Calculated properties

SrPdSb (P-6m2), +3% uniaxial strain along [1-100] by LAK -> calculated band gap 0.00 eV
BeMg3STe3 (#160) by DFT-HSE06 -> calculated band gap 2.68 eV
MnP-type NiSi by HSE12 -> cell volume per atom 11.7 Å³ per atom [measured: volume = 12.15 Å³/atom (diffraction)]
ZrGe (#225) by DFT (LDA) -> cell volume per atom 19.3 Å³ per atom
Fe2AlSi2 (#164) by OFR2 -> calculated band gap 0.00 eV
Cu4Sb (I4/m) by MACE-MPA-0 (machine-learned potential) (remark: without LO-TO splitting) -> highest phonon wavenumber at q = 0 (without LO–TO splitting) 176 1/cm
ordered NiSn1.25Ge0.75 (#215), +1.6% uniaxial strain along [001] by DFT-r2SCAN (remark: doubtful) -> electronic DOS in a window of about ±0.4 eV centered on the Fermi energy 0.345 states/eV per atom
Hg2Zn3S3Te2 (#160) by DFT-PBEsol -> C44 16.87 GPa, Poisson's ratio (Voigt–Reuss–Hill average) 0.342, isotropic aggregate VP 3.602 km s⁻¹, transverse wave speed cT in a polycrystalline solid 1.764 km s⁻¹, Debye temperature from elastic wave velocities 202.0 K
InGaAl2N4 (#12), at 12 GPa by DFT-PBEsol -> calculated band gap 2.35 eV
HfZrCoNi (#38), -2% biaxial strain in the (001) plane by DFT-PBEsol -> lowest Γ-point phonon frequency excluding acoustic modes (imaginary reported as negative) 107.9 1/cm
CaLa2InN (P4/mmm) by DFT-PBEsol (remark: without LO-TO splitting) -> highest phonon wavenumber at q = 0 (without LO–TO splitting) 273 1/cm
Zn5Se3STe (#8), +2% biaxial strain in the (001) plane, other dimensions held by DFT-HSE06 -> calculated Eg^dir 1.899 eV
RuSn2 (#140), -1.6% biaxial strain in the (100) plane by DFT-HSE06 -> lowest Γ-point phonon frequency excluding acoustic modes (imaginary reported as negative) 81.19 1/cm
Pt3RhCu2Al6 (#107) by r²SCAN+D3(BJ) -> calculated band gap 0.00 eV
Sc2ZrN2 (#166) by r²SCAN+D3(BJ) -> electronic DOS in a window of about ±0.2 eV centered on the Fermi energy 0.481 states/eV per atom
Cd3HgZn2Te6 (P3m1) by DFT-HSE06 -> cell volume per atom 33.2 Å³ per atom
SnSe (#166) by r²SCAN+rVV10+SOC -> cell volume per atom 28.6 Å³ per atom [measured: SnSe (Fm-3m): volume = 27.27 Å³/atom (diffraction)]
GaAl3PAs3 (#38), +3% biaxial strain in the (001) plane, other dimensions held by DFT-r2SCAN -> E_strain 20.75 meV atom⁻¹, mean in-plane stress (negative in compression) 4.725 GPa
ordered Al0.5Ga0.5Sb (#115) by optB88-vdW -> calculated band gap 0.30 eV
Ca2Bi3 (#71) by DFT-HSE06 -> lowest Γ-point phonon frequency excluding acoustic modes (imaginary reported as negative) 34.85 1/cm
MgZn2Al3 (#10) by DFT (LDA) -> electronic DOS in a window of about ±0.4 eV centered on the Fermi energy 0.341 states/eV per atom
KNa2BiBr6 (#146), +1.6% biaxial strain in the (0001) plane by DFT-r2SCAN -> cell volume per atom 34.4 Å³ per atom
Cd2AsI (I-42d), at 1 GPa by DFT-r2SCAN -> lowest Γ-point phonon frequency excluding acoustic modes (imaginary reported as negative) 25.11 1/cm
Be2Zn3Se4Te (R3m) by DFT-HSE06 -> calculated band gap 2.54 eV
pyrite-type SnO2, +1% uniaxial strain along [111] by DFT-HSE06 -> calculated Eg^dir 2.701 eV, E_strain 1.088 meV atom⁻¹, axial stress under uniaxial loading (tensile positive) 3.181 GPa [measured: unstrained SnO2 (rutile, P42/mnm): band gap = 3.8 eV (powder, UV-vis-NIR diffuse reflectance)]
Sb2Te3 (#43) by TASK -> calculated band gap 0.51 eV [measured: Sb2Te3 (R-3m): band gap = 0.3 eV (300 K)]
SnNiSb (#216) by DFT (LDA) -> cell volume per atom 20.0 Å³ per atom
Sc3In2YN6 (#164) by PET-OMAD-S (machine-learned potential) -> enthalpy of formation -1.27 eV per atom
ZrPt2S5Se (P3m1) by HSE06+D3(BJ) -> G_VRH 42.47 GPa, E_Hill 102.2 GPa, C11 199.0 GPa, C12 50.54 GPa, C13 23.60 GPa, C33 48.56 GPa
Ag4BC (#123) by DFT-HSE06 (remark: doubtful: it includes the strain energy of another functional's geometry) -> energy relative to the composition-weighted average of Ag2B and Ag2C in their Fm-3m forms -6.196 meV atom⁻¹
ilmenite-type MnNiO3 (R-3), -3% biaxial strain in the (0001) plane, other dimensions held by DFT-HSE06 -> calculated band gap 3.64 eV [measured: MnNiO3 (rhombohedral, R-3): band gap = 2.2 eV (nanostructure, UV-visible absorption)]
Te2As2S (#166) by r²SCAN+D3(BJ) -> lowest Γ-point phonon frequency excluding acoustic modes (imaginary reported as negative) 47.25 1/cm